Calculated properties

According to r2SCAN+rVV10, RuFeCo2S5 (space group #160) (nonmagnetic calculation) has a volume of 14.7 Å³/atom.
At the r2SCAN level, NbYF6 (space group #12) shows a volume of 16.7 Å³/atom.
According to r2SCAN+rVV10, Cu3SiTe (space group #63) has a volume of 15.9 Å³/atom.
According to r2SCAN, Pd2BaSi2 (space group #139) has a volume of 21.7 Å³/atom.
At the r2SCAN+U+rVV10 level, V3BiO6 (space group #14) shows a volume of 11.3 Å³/atom.
At the r2SCAN+rVV10 level, Pb8O7S (space group #6) shows a volume of 20.4 Å³/atom.
At the r2SCAN+rVV10 level, PtN2O7 (space group #2) shows a volume of 12.4 Å³/atom.
At the r2SCAN level, Li3WO5H (space group #2) shows a volume of 9.4 Å³/atom.
At the r2SCAN level, V6SiN7 (space group R-3m) shows a volume of 8.4 Å³/atom.
At the r2SCAN+U level, monoclinic tungsten dioxide shows a volume of 11.4 Å³/atom. Measurements on it find a volume of 11.09 Å³/atom (diffraction).
According to r2SCAN, ZnCo2Zr (space group #225) has a volume of 13.9 Å³/atom.
According to r2SCAN, Y2MgO4 (space group Imm2) has a volume of 13.1 Å³/atom.
According to r2SCAN+U, NbNiYO5 (space group #55) has a volume of 12.1 Å³/atom.
At the r2SCAN level, Mo2Nb3C (space group #63) shows a volume of 15.0 Å³/atom.
According to r2SCAN+rVV10, Sn3AlInN4 (space group #160) has a volume of 15.7 Å³/atom.
At the r2SCAN level, Ba5B3O9Br (space group #20) shows a volume of 17.5 Å³/atom.
At the HSE06 level, ReAlO4 (space group #12) shows a volume of 9.7 Å³/atom.
At the r2SCAN+rVV10 level, SnSc2Au2S4 (space group #8) shows a volume of 20.8 Å³/atom.
At the r2SCAN level, WIn2N2 (space group #194) shows a volume of 15.6 Å³/atom.
According to r2SCAN, molybdenum dinitride (MoN2) (space group #194) has a volume of 9.4 Å³/atom.
According to r2SCAN, ScMg3N3 (space group #46) has a volume of 12.7 Å³/atom.
At the r2SCAN level, LiMg2FeTe4 (space group I-42m) shows a volume of 31.9 Å³/atom.
According to r2SCAN+rVV10, Bi4Sn2AuNi (space group #156) (nonmagnetic calculation) has a volume of 27.3 Å³/atom.
At the r2SCAN level, NiMnSc6 (space group #26) shows a volume of 21.3 Å³/atom.
According to r2SCAN+U, CoIr2O4 (space group Fd-3m) has a volume of 11.5 Å³/atom.
At the r2SCAN+rVV10 level, ZnGa2As2 (space group R3m) shows a volume of 21.7 Å³/atom.
At the r2SCAN level, Y6O8(O2) (space group C2/m) shows a volume of 14.3 Å³/atom.
At the r2SCAN+rVV10 level, TiLaSbS6 (space group #26) shows a volume of 22.0 Å³/atom.
According to r2SCAN+U, In4Fe3CoO12 (space group #11) has a volume of 11.8 Å³/atom.
According to r2SCAN+rVV10, SnGeO (space group #186) has a volume of 25.8 Å³/atom.
At the r2SCAN level, NiCrSi2 (space group #4) shows a volume of 11.5 Å³/atom.
According to r2SCAN+rVV10, NiAs-type BiRh has a volume of 20.7 Å³/atom. When it is measured, the volume is 20.55 Å³/atom (diffraction).